At the PBEsol level, InGa6P5As2 (R3m) (-0.75% uniaxial strain along [11-20]) shows an energy difference ΔE with respect to the unstrained lattice of 0.457 meV atom⁻¹ and a stress along the uniaxial loading direction (positive for tension) of -0.911 GPa.
At the r2SCAN level, Ru3Pt (Pm-3m) shows a density ρ of 14.81 g/cm3, an average nearest-neighbor distance ⟨dNN⟩ of 2.703 Å, a lattice parameter along the a axis of 3.823 Å, an average bond length from Pt to its 12 closest atoms of 2.703 Å and an average bond length from Ru to its 12 closest atoms of 2.703 Å.
According to PET-OMat-S (machine-learned potential), Cd2TeO (P-4m2) (remark: doubtful: the cell and its end members may not have kept one structure) has an E_mix (ref. CdTe and CdO, both F-43m) of 160.8 meV atom⁻¹.
According to r2SCAN+D3(BJ), H6S2IBr (R3m) (remark: doubtful: it relaxed to a cell whose proportions differ from the given one's by over 8%) has an electron band mass of 0.70 m0.
At the sX-LDA level, hexagonal tungsten disilicide (+1% uniaxial deformation along [1-100], cell otherwise fixed) shows a calculated energy band gap of 0.23 eV. In the lab, WSi2 (hexagonal, P6222) shows a band gap of 0.4 eV (film, from temperature dependence of resistivity, resistivity versus temperature).
At the CHGNet 0.3.0+D3(BJ) (machine-learned potential) level, yttrium pyrogermanate (C2/m) (+2% equibiaxial strain in (001), other strain components zero) shows a lowest optical phonon frequency at Γ (imaginary shown as negative) of 63.57 cm⁻¹.
According to r2SCAN, Ba3SnO4 (I4/mmm) has an electronic density of states near the Fermi level (within about 0.2 eV) of 0.197 states/eV per atom.
At the PET-OMat-S (machine-learned potential) level, YIn4As5 (I-4m2) (remark: without LO-TO splitting) shows an ω_max(Γ) of 226 cm⁻¹.
At the PET-OMat-S (machine-learned potential) level, ordered K2Se0.5Te0.5 (R-3m) (remark: without LO-TO splitting) shows an ω_max(Γ) of 122 cm⁻¹.
According to r2SCAN, YZrSnC (P-3m1) (lattice fixed to that of ScZrSnC) (remark: doubtful) has a basal-plane ρe-ph at 300 K of 20.90 μΩ·cm, an EPC constant λ of 0.326 and an electronic mean free path at T = 300 K of 7.439 nm.
According to PBEsol, Be2SnSiP4 (I-4) (under biaxial strain of +3% in the (001) plane) (remark: without LO-TO splitting) has an ω_max(Γ) of 586 cm⁻¹.
According to PBEsol, Ba3Sb2O8 (R-3m) (+2.4% biaxial strain in the (0001) plane) has a lowest optical phonon frequency at Γ (imaginary shown as negative) of -61.44 cm⁻¹.
According to PBEsol, BaSnHgO2Cl2 (Cm) has a density ρ of 5.946 g/cm3, an average nearest-neighbor distance ⟨dNN⟩ of 2.426 Å, a lattice parameter along the a axis of 11.66 Å, a lattice parameter b of 3.990 Å, a lattice parameter β (conventional cell) of 122.7 deg and an average of the 3 shortest interatomic distances from the Ba site of 2.669 Å.
At the PBEsol level, ScAgNiSn (F-43m) shows an electronic density of states near the Fermi level (within about 0.2 eV) of 0.424 states/eV per atom, a Fermi-surface average of vF of 4.437 10⁵ m/s, a VRH shear modulus G of 28.26 GPa, a VRH Young's modulus of 78.61 GPa, an elastic stiffness coefficient c11 of 131.6 GPa and an elastic stiffness coefficient c12 of 114.4 GPa.
At the r2SCAN level, ordered MgS0.5Se0.5 (P-4m2) (under biaxial strain of +0.5% in the (100) plane) shows a calculated direct gap Eg,dir of 3.419 eV.
At the AM05 level, ScZnGaAl (Pmmm) shows an electronic density of states near the Fermi level (within about 0.2 eV) of 0.301 states/eV per atom and a Fermi-surface average of vF of 7.564 10⁵ m/s.
At the PBEsol level, MgPt2Al (I4/mmm) shows an elastic stiffness coefficient c13 of 146.8 GPa, an elastic stiffness coefficient c33 of 220.8 GPa, an elastic stiffness coefficient c44 of 91.52 GPa, a free-carrier plasma energy averaged over all directions of 7.033 eV, a free-carrier plasma energy in the ab plane of 5.647 eV and a bare c-axis plasma frequency ωp,c of 9.198 eV.
According to HSE06, GeSc2STe3 (R3m) (+1% biaxial strain in the (0001) plane) has a calculated energy band gap of 0.00 eV.
At the HSE06 level, BeCdSn2Sb2As2 (Fmm2) shows an electronic density of states near the Fermi level (within about 0.4 eV) of 0.054 states/eV per atom and an E_mix (ref. BeCdSn2As4 and BeCdSn2Sb4, both I-42m) of 25.90 meV atom⁻¹.
According to N12, calcium oxide (under biaxial strain of +0.8% in the (111) plane) has a lowest optical phonon frequency at Γ (imaginary shown as negative) of 256.8 cm⁻¹, a relative permittivity εr (electronic contribution, averaged over directions) of 3.687, a long-wavelength refractive index n∞ averaged over polarisation directions of 1.920 and a birefringence n∥ − n⊥ relative to the optic axis of -0.006. As measured, unstrained CaO (Fm-3m) has an electronic permittivity of 3.28 (square of refractive index). As measured, unstrained CaO (cubic, Fm-3m) has a refractive index of 1.83 (at 589 nm, light microscopy).
At the revPBE0+SOC level, La2ScAlO6 (P-6m2) shows a calculated direct gap Eg,dir of 3.711 eV.
According to PBEsol, SrAg2O2 (I41/amd) (remark: doubtful: two programs disagree under PBEsol) has a low-frequency dielectric constant of 26.3.
At the AM05 level, zirconium tin carbide MAX phase shows a calculated energy band gap of 0.00 eV.
At the PBEsol level, ordered NiSn1.25Ge0.75 (P-43m) (+0.8% [001] uniaxial strain) shows a mean atomic volume of 18.2 Å³ per atom.
At the r2SCAN+D3(BJ) level, TaMoS3Se (P3m1) shows a lowest optical phonon frequency at Γ (imaginary shown as negative) of 24.58 cm⁻¹.
At the HSE06 level, Zr3NiO (Cmcm) shows a mean atomic volume of 15.9 Å³ per atom.
At the SevenNet-l3i5 (machine-learned potential) level, VPbO2 (R-3m) (+2% uniaxial strain along [11-20], other dimensions held) (remark: without LO-TO splitting) shows an ω_max(Γ) of 471 cm⁻¹.
According to PBEsol, KSrCO3F (P-6m2) has a mean atomic volume of 15.9 Å³ per atom. Experiment gives it a volume of 16.07 Å³/atom (293 K, diffraction).
At the BEEF-vdW level, CaBe2P2 (P-3m1) shows a formation energy of -0.74 eV per atom.
At the r2SCAN level, Mo2CGe (R3m) shows a ρλ perpendicular to the c-axis of 8.232 10⁻¹⁶ Ω m² and a c-axis resistivity–mean free path product of 13.65 10⁻¹⁶ Ω m².
According to vdW-DF, Sc2CS (R3m) (+2% biaxial strain in the (0001) plane) has an energy difference ΔE with respect to the unstrained lattice of 10.23 meV atom⁻¹ and an average in-plane stress (σxx + σyy)/2 (tensile > 0) of 5.191 GPa.
According to PET-OMAD-S (machine-learned potential), InGaPAs (Pmm2) has a θD from the mean sound velocity of 290.9 K.